CGe₉Si₂ (space group #156) / PET-MAD-S 1.6 (machine-learned potential) / elastic stiffness c44 40.83 GPa / Poisson's ratio (Voigt–Reuss–Hill average) 0.242 / theoretical Vickers hardness (H_v, empirical model) 7.359 GPa / speed of sound (longitudinal, polycrystalline) 5.424 km/s / transverse sound velocity v_t of the polycrystalline aggregate 3.166 km/s / Debye temperature from elastic constants 381.7 K
HgNa₂SiS₄ (space group #121) / PET-OMat-S (machine-learned potential) / elastic stiffness c44 5.09 GPa / Poisson's ratio (Voigt–Reuss–Hill average) 0.379 / speed of sound (longitudinal, polycrystalline) 3.869 km/s / transverse sound velocity v_t of the polycrystalline aggregate 1.709 km/s / Debye temperature from elastic constants 196.1 K
Pd₈MoCr (space group #83) / PET-OMat-S (machine-learned potential) (remark: not the ground state) / elastic stiffness c44 101.6 GPa / Poisson's ratio (Voigt–Reuss–Hill average) 0.311 / speed of sound (longitudinal, polycrystalline) 4.836 km/s / transverse sound velocity v_t of the polycrystalline aggregate 2.535 km/s / Debye temperature from elastic constants 341.7 K
AlGa₃As₂Sb₂ (space group #160) / MACE-MPA-0 (machine-learned potential) / elastic stiffness c44 23.56 GPa / Poisson's ratio (Voigt–Reuss–Hill average) 0.286 / theoretical Vickers hardness (H_v, empirical model) 3.949 GPa / speed of sound (longitudinal, polycrystalline) 4.229 km/s / transverse sound velocity v_t of the polycrystalline aggregate 2.315 km/s / Debye temperature from elastic constants 256.9 K
Cu₂EuSrAs₂ (space group #164) / PET-OMat-S (machine-learned potential) / elastic stiffness c44 37.00 GPa / Poisson's ratio (Voigt–Reuss–Hill average) 0.210 / speed of sound (longitudinal, polycrystalline) 4.210 km/s / transverse sound velocity v_t of the polycrystalline aggregate 2.549 km/s / Debye temperature from elastic constants 299.4 K
Al₂GaIn₂As₅ (space group #160) / PET-MAD-S 1.6 (machine-learned potential) / elastic stiffness c44 29.49 GPa / Poisson's ratio (Voigt–Reuss–Hill average) 0.274 / theoretical Vickers hardness (H_v, empirical model) 4.938 GPa / speed of sound (longitudinal, polycrystalline) 4.665 km/s / transverse sound velocity v_t of the polycrystalline aggregate 2.604 km/s / Debye temperature from elastic constants 294.9 K
chalcopyrite InCuS₂ (space group #122) / r2SCAN / elastic stiffness c44 39.77 GPa / Poisson's ratio (Voigt–Reuss–Hill average) 0.336 / speed of sound (longitudinal, polycrystalline) 4.822 km/s / transverse sound velocity v_t of the polycrystalline aggregate 2.396 km/s / Debye temperature from elastic constants 289.2 K; vs experiment: Debye temperature 273 K (calorimetric, low-temperature heat capacity)
BiHgNaF₆ (space group #143) / SevenNet-l3i5 (machine-learned potential) / elastic stiffness c44 22.25 GPa / Poisson's ratio (Voigt–Reuss–Hill average) 0.350 / speed of sound (longitudinal, polycrystalline) 3.698 km/s / transverse sound velocity v_t of the polycrystalline aggregate 1.776 km/s / Debye temperature from elastic constants 248.4 K
Rh₂CoTi₃ (space group #123) / PET-OMat-S (machine-learned potential) / elastic stiffness c44 56.13 GPa / Poisson's ratio (Voigt–Reuss–Hill average) 0.360 / speed of sound (longitudinal, polycrystalline) 5.595 km/s / transverse sound velocity v_t of the polycrystalline aggregate 2.619 km/s / Debye temperature from elastic constants 361.0 K
W₂MgSi₂ (space group #127) / PBEsol / elastic stiffness c44 133.6 GPa / Poisson's ratio (Voigt–Reuss–Hill average) 0.264 / speed of sound (longitudinal, polycrystalline) 5.712 km/s / transverse sound velocity v_t of the polycrystalline aggregate 3.236 km/s / Debye temperature from elastic constants 439.8 K
Ta₂Si₃C₄Ge (space group #119) / MACE-MPA-0 (machine-learned potential) / elastic stiffness c44 29.35 GPa / Poisson's ratio (Voigt–Reuss–Hill average) 0.371 / speed of sound (longitudinal, polycrystalline) 4.960 km/s / transverse sound velocity v_t of the polycrystalline aggregate 2.245 km/s / Debye temperature from elastic constants 317.0 K
Hf2Au3Ag (space group P4mm) / PET-OMat-S (machine-learned potential) / elastic stiffness c44 53.62 GPa / Poisson's ratio (Voigt–Reuss–Hill average) 0.379